Calculations on CaMg2S3 (C2/c, No. 15) with GGA-PBEsol yield an atomic volume of 19.1 Å^3/atom.
With GGA-PBEsol, we obtain for ZnY2Pd3 (P4/mmm, No. 123) (-2% biaxial strain in the (001) plane) an atomic volume of 18.2 Å^3/atom.
With r²SCAN, we obtain for Cr2Rh2C (R-3m, No. 166) an atomic volume of 11.2 Å^3/atom.
With GGA-PBEsol, we obtain for VNi2Al (P4/mmm) (+2% biaxial strain in the (001) plane) an atomic volume of 11.7 Å^3/atom.
Calculations on RuGaCl6 (R-3, No. 148) with GGA-PBEsol yield an atomic volume of 20.2 Å^3/atom.
With MACE-MPA-0+D3(BJ) (machine-learned potential), we obtain for In2SnS (I-42d) (+1.5% biaxial strain in the (001) plane) an atomic volume of 30.7 Å^3/atom.
Calculations on MoSe2 (molybdenum diselenide) (P2_1/m, No. 11) (-2.4% biaxial strain in the (001) plane) with r2SCAN+D3(BJ) yield an atomic volume of 20.8 Å^3/atom.
With HSE, we obtain for ZnAc2O4 (I4/mmm, No. 139) (-0.5% biaxial strain in the (001) plane) an atomic volume of 14.7 Å^3/atom.
With MACE-MPA-0 (machine-learned potential), we obtain for Sc2AgCu2 (I4/mmm) an atomic volume of 17.4 Å^3/atom.
Calculations on Ni7PdAl4 (Pm) with GGA-PBEsol yield an atomic volume of 11.6 Å^3/atom.
Experimentally, NiTiO3 (R-3) at ambient pressure has a volume of 10.08 Å³/atom (diffraction). With r²SCAN, we obtain for ilmenite-type nickel titanate (at 8 GPa) an atomic volume of 9.7 Å^3/atom.
Calculations on Hf2Nb2C3 (C2/m, No. 12) with PET-MAD-S 1.6 (machine-learned potential) yield an atomic volume of 13.3 Å^3/atom.
With LDA, we obtain for Ga2As2Se3Te3 (P2/m, No. 10) an atomic volume of 23.8 Å^3/atom.
With rVV10, we obtain for C2N2Te (Cmce, No. 64) (at 1.5 GPa) an atomic volume of 19.8 Å^3/atom.
With r2SCAN+rVV10, we obtain for Pb7SiC4 (P3m1, No. 156) (at 8 GPa) an atomic volume of 21.0 Å^3/atom.
Calculations on Be3Zn3Se4Te2 (P3m1, No. 156) with r²SCAN yield an atomic volume of 21.9 Å^3/atom.